{"compound": "Zn/Ge co-substituted AlN in the layered hexagonal phase, kept flat, with cation-site fractions of 4.17% and 4.17%, respectively", "system": "relaxed lattice parameters and positions (zero stress), one Al44Zn2Ge2N48 SQS, no configurational averaging", "method": "r2SCAN+rVV10", "remark": "not checked against measurements", "unit-cell parameter a [Å]": 3.292, "c lattice parameter [Å]": 4.177}
{"compound": "Ni2Al3", "space_group": "No. 164", "system": "D5_13-type", "method": "RPBE", "a-axis lattice constant [Å]": 4.072, "unit-cell parameter c [Å]": 4.942, "experiment": "a = 4.04, c = 4.9 Å (D5_13 type)"}
{"compound": "polar orthorhombic (Pca21) Hf0.5Zr0.5O2 with La on 12.5% of the cation sites and Mo on 6.25% of the cation sites", "system": "relaxed lattice parameters and positions (zero stress), one Hf13Zr13La4Mo2O64 SQS, no configurational averaging", "method": "DFT-LDA", "remark": "not checked against measurements", "unit-cell parameter a [Å]": 5.266, "b-axis length [Å]": 5.076, "c lattice parameter [Å]": 5.095}
{"compound": "w-ZnO with 4.17% Zr and 4.17% compensating vacancies on the cation sublattice", "system": "relaxed lattice parameters and positions (zero stress), one Zn44Zr2O48 SQS, no configurational averaging", "method": "r2SCAN+rVV10", "remark": "not checked against measurements", "unit-cell parameter a [Å]": 3.247, "c lattice parameter [Å]": 5.137}
{"compound": "Mg-doped rocksalt ZnS with 50% of the cation sites substituted", "system": "relaxed lattice parameters and positions (zero stress), one Zn24Mg24S48 SQS, no configurational averaging", "method": "DFT-LDA", "remark": "not checked against measurements", "unit-cell parameter a [Å]": 5.052}
{"compound": "AlN:Y (8.33 cat%), layered hexagonal structure with the layers fixed flat", "system": "+2% biaxial strain relative to the wurtzite phase's (0001) plane, one Al44Y4N48 SQS cell", "method": "DFT (PBEsol)", "remark": "not checked against measurements", "unit-cell parameter a [Å]": 3.238, "c lattice parameter [Å]": 4.400}
{"compound": "(Li, B)-codoped ZnO in the rocksalt structure (8.33% and 8.33% of cation sites, respectively)", "system": "relaxed lattice parameters and positions (zero stress), one Zn40Li4B4O48 SQS, no configurational averaging", "method": "r2SCAN+rVV10", "remark": "not checked against measurements", "unit-cell parameter a [Å]": 4.250}
{"compound": "zinc blende AlN with P on 2.08% of the anion sites", "system": "stress-free, Al48PN47 cell", "method": "DFT (PBEsol)", "remark": "not checked against measurements", "unit-cell parameter a [Å]": 4.398}
{"compound": "Nb5B6", "space_group": "No. 65", "system": "with b the longer of the a and b axes", "method": "RPBE", "a-axis lattice constant [Å]": 3.173, "b-axis length [Å]": 22.9452, "unit-cell parameter c [Å]": 3.3263}
{"compound": "zinc blende Al0.67Sc0.33N with P on 2.08% of the anion sites", "system": "relaxed lattice parameters and positions (zero stress), one Al32Sc16PN47 SQS, no configurational averaging", "method": "DFT (PBEsol)", "remark": "not checked against measurements", "unit-cell parameter a [Å]": 4.553}
{"compound": "sphalerite-structure AlN:(Ga,Y) with 4.17 at.% Ga and 4.17 at.% Y relative to all cations", "system": "relaxed lattice parameters and positions (zero stress), one Al44Ga2Y2N48 SQS, no configurational averaging", "method": "r2SCAN+rVV10", "remark": "not checked against measurements", "unit-cell parameter a [Å]": 4.407}
{"compound": "layered hexagonal AlN (layers constrained to be planar) co-doped with 4.17% Zn on the cation sublattice and 4.17% O on the anion sublattice", "system": "relaxed lattice parameters and positions (zero stress), one Al46Zn2N46O2 SQS, no configurational averaging", "method": "DFT (PBEsol)", "remark": "not checked against measurements", "unit-cell parameter a [Å]": 3.305, "c lattice parameter [Å]": 4.161}
{"compound": "zinc blende Zn0.67Mg0.33O with S on 4.17% of the anion sites", "system": "relaxed lattice parameters and positions (zero stress), one Zn32Mg16O46S2 SQS, no configurational averaging", "method": "DFT (PBEsol)", "remark": "not checked against measurements", "unit-cell parameter a [Å]": 4.585}
{"compound": "polar orthorhombic (Pca21) ZrO2 with Ca on 6.25% of the cation sites and compensating vacancies on 3.12% of the O sites", "system": "(111) film at 0% biaxial strain, one quasi-random Zr30Ca2O62 cell", "method": "r2SCAN meta-GGA", "remark": "not checked against measurements; the polar phase is strongly distorted", "unit-cell parameter a [Å]": 5.235, "b-axis length [Å]": 5.106, "c lattice parameter [Å]": 5.159}
{"compound": "sphalerite-structure GaN:(Sr,Si) with 8.33 at.% Sr and 8.33 at.% Si relative to all cations", "system": "relaxed lattice parameters and positions (zero stress), one Ga40Sr4Si4N48 SQS, no configurational averaging", "method": "DFT (PBEsol)", "remark": "not checked against measurements", "unit-cell parameter a [Å]": 4.550}
{"compound": "perovskite BaZrO3 with 1 La and 1 Na both substituting for Ba per 8 formula units", "system": "lowest-energy configuration found, zero stress, space group P-4m2, pseudocubic axes with a ≤ b ≤ c", "method": "DFT (PBEsol)", "remark": "not checked against measurements", "cell parameter a [Å]": 4.137, "cell length b [Å]": 4.137, "unit cell parameter c [Å]": 4.169, "formula unit volume Vfu [Å^3]": 71.34, "mean angle subtended at a shared anion by adjacent octahedral cations [deg]": 164.1}
{"compound": "(110)-oriented BaTiO3/BaZrO3 perovskite superlattice", "system": "3 and 1 cation planes in turn, stress-free, space group Pmm2, pseudocubic axes a ≤ b", "method": "DFT (PBEsol)", "remark": "not checked against measurements", "cell parameter a [Å]": 4.000, "cell length b [Å]": 4.000, "unit cell parameter c [Å]": 4.131, "formula unit volume Vfu [Å^3]": 66.11, "mean angle subtended at a shared anion by adjacent octahedral cations [deg]": 174.3}
{"compound": "Sr4Ti3O10 in the Ruddlesden-Popper structure with 1 substitutional Ba on the Sr sublattice per 2-formula-unit cell", "system": "stress-free, space group Amm2, the ideal Ruddlesden-Popper cell's axes a ≤ b", "method": "DFT-LDA", "remark": "not checked against measurements", "cell parameter a [Å]": 3.867, "cell length b [Å]": 3.867, "unit cell parameter c [Å]": 27.812, "formula unit volume Vfu [Å^3]": 207.94, "mean angle subtended at a shared anion by adjacent octahedral cations [deg]": 178.7}
{"compound": "(La, Na) co-doped Ruddlesden-Popper Sr4Ti3O10 (1 La and 1 Na on Sr sites per 2 formula units)", "system": "lowest-energy ordering found, relaxed to zero stress, SG P1, in-plane axes of the ideal Ruddlesden-Popper cell labeled a ≤ b", "method": "DFT (PBEsol)", "remark": "not checked against measurements; the Ruddlesden-Popper cell can't hold tilts that may lower it", "cell parameter a [Å]": 3.869, "cell length b [Å]": 3.872, "unit cell parameter c [Å]": 28.059, "formula unit volume Vfu [Å^3]": 210.22, "mean angle subtended at a shared anion by adjacent octahedral cations [deg]": 169.2, "largest deviation of α, β or γ from 90° [deg]": 0.1}
{"compound": "Sn-substituted ZnO in the zinc blende structure, 2.08% of cation sites, charge-balanced by empty cation sites (2.08% of cation sites)", "system": "relaxed lattice parameters and positions (zero stress), one Zn46SnO48 SQS, no configurational averaging", "method": "r2SCAN+rVV10", "remark": "not checked against measurements", "unit-cell parameter a [Å]": 4.549}
{"compound": "Sr/Zr co-substituted GaN in the layered hexagonal phase, kept flat, with cation-site fractions of 4.17% and 4.17%, respectively", "system": "relaxed lattice parameters and positions (zero stress), one Ga44Sr2Zr2N48 SQS, no configurational averaging", "method": "DFT (PBEsol)", "remark": "not checked against measurements", "unit-cell parameter a [Å]": 3.367, "c lattice parameter [Å]": 4.726}
{"compound": "zinc blende Al0.75Sc0.25N with Hf on 2.08% of the cation sites and C on 2.08% of the anion sites", "system": "stress-free, one quasi-random Al35Sc12HfCN47 cell", "method": "r2SCAN+rVV10", "remark": "not checked against measurements", "unit-cell parameter a [Å]": 4.506}
{"compound": "(Zn, W)-codoped AlN in the rocksalt structure (12.5% and 4.17% of cation sites, respectively)", "system": "relaxed lattice parameters and positions (zero stress), one Al40Zn6W2N48 SQS, no configurational averaging", "method": "DFT-LDA", "remark": "not checked against measurements", "unit-cell parameter a [Å]": 4.066}
{"compound": "LuAlSi", "space_group": "No. 63", "method": "DFT (PBEsol)", "a-axis lattice constant [Å]": 3.942, "b-axis length [Å]": 9.881, "unit-cell parameter c [Å]": 5.5557, "experiment": "a = 3.96, b = 10.049, c = 5.607 Å (295 K, powder X-ray diffraction, on the paper's own axes)"}